First-principles data

## NaYCoWO6 (space group P21), neutral Y-on-W antisite, 40-atom cell
DFT-r2SCAN results
average outward breathing displacement of the defect's nearest neighbours: 0.265 Å
greatest distance moved by any host atom: 0.401 Å

## Ag-In-Bi compound AgInBi (space group Immm)
DFT (LDA) results
ΔH$_{f}$: 0.0 eV per atom

## Fe$_{3}$Al$_{2}$Si$_{3}$ (iron aluminum silicide) (space group P$\bar{1}$), mercury substituting for aluminum (15-fold site), 1 in 8
DFT-HSE06 results
theoretical widest band gap in the vicinity of the Fermi level: 0.605 eV
theoretical HOMO-LUMO gap: 0.000 eV
lab value: undoped Fe3Al2Si3 (P-1): band gap = 0.18 eV (polycrystal, Arrhenius plot of resistivity)

## Mg2Au2Ag (space group P4/mbm)
r2SCAN+SOC results
D(E) averaged from about 0.4 eV below to about 0.4 eV above E$_{F}$: 0.290 states/eV per atom

## Na2LiRhH6 (space group Fm-3m), (110) surface, 5.1 Å film
LAK results
remark: doubtful: it includes the strain energy of another functional's geometry
specific surface energy: 0.6 J/m2

## Sr$_{2}$CeO$_{4}$ (strontium cerium oxide) (space group Pbam), (010) surface plane, 15.4 Å film
DFT-r2SCAN results
ionization energy: 4.3 eV

## Zn$_{3}$SnSi$_{2}$O$_{9}$ (space group C2)
DFT-PBEsol results
ΔH$_{f}$: -2.0 eV per atom

## In5AlP6 (space group Pmm2), neutral Al-on-In antisite (site 3 of 3), 24-atom cell, from the pure elements
SCAN+rVV10 results
remark: doubtful: it includes the strain energy of another functional's geometry
defect formation enthalpy ΔH$_{f}$: -0.7 eV

## Ti-Ir-Sn compound Ti$_{2}$Ir$_{2}$Sn (space group P4/mbm), neutral missing iridium atom, 30-atom cell, from the pure elements
PET-MAD-S 1.6 (machine-learned potential) results
defect formation enthalpy ΔH$_{f}$: 2.5 eV

## ordered Cd$_{0.5}$Hg$_{0.25}$Zn$_{0.25}$Te (space group Pm), neutral missing tellurium atom (next to 3 Cd and 1 Zn), 32-atom cell, from the pure elements
DFT-PBEsol results
defect formation enthalpy ΔH$_{f}$: 2.3 eV

## LaCN$_{2}$F (space group P2$_{1}$/m)
optPBE-vdW results
modulus of rigidity (Hill average): 36.77 GPa
E$_{Hill}$: 96.72 GPa
VRH Poisson's ratio: 0.315
polycrystalline longitudinal sound velocity: 5.330 km/s
isotropic aggregate V$_{S}$: 2.768 km/s
Debye temperature from elastic wave velocities: 385.4 K

## Y2Pd2Au (space group P4/mbm), (100) surface, 11.1 Å film
PET-OMAD-S (machine-learned potential) results
specific surface energy: 1.3 J/m2

## MgHgSe2 (space group I-42d), (110) surface, 6.4 Å film
TASK results
ionization energy: 5.9 eV

## SnMoTe$_{4}$ (tin molybdenum telluride) (space group P$\bar{6}$m2), neutral interstitial tin, 24-atom cell, from the pure elements
rVV10 results
remark: doubtful
defect formation enthalpy ΔH$_{f}$: 0.4 eV

## Fe-Co-Ga compound FeCo$_{2}$Ga (space group Fm$\bar{3}$m), lead substituting for gallium, 1 in 8
DFT-r2SCAN results
substitution energy E$_{sub}$: 2.5 eV

## ordered HfS$_{0.25}$Se$_{0.25}$Te$_{1.5}$ (space group Pm), neutral missing hafnium atom (site 4 of 4), 24-atom cell, from the pure elements
MACE-MPA-0+D3(BJ) (machine-learned potential) results
defect formation enthalpy ΔH$_{f}$: 3.8 eV